Computed values

| crystal | space group | case | functional | result | experiment |
|---|---|---|---|---|---|
| (100)-oriented TlSe-type TlS surface | - | 11.5-Å-thick slab | HSE | theoretical VBM–CBM gap 1.81 eV | bulk TlS (I4/mcm): band gap 1.1 eV (single crystal) |
| Sr4Ta2PN5 | C2/c | widely separated impurity pair | HSE | theoretical maximum bandgap in the neighbourhood of the Fermi energy 2.858 eV; theoretical ε(lowest unoccupied) − ε(highest occupied) 2.858 eV; pair interaction energy (negative = attractive) -0.476 eV | - |
| Cs2LiIrBr6 | P-3m1 | - | HISS | theoretical minimum direct energy gap 3.985 eV | - |
| (110)-oriented Ga3PAs2 surface | Cmc2_1 | 11.6-Å-thick slab | HSE12 | electron affinity χ 3.52 eV | - |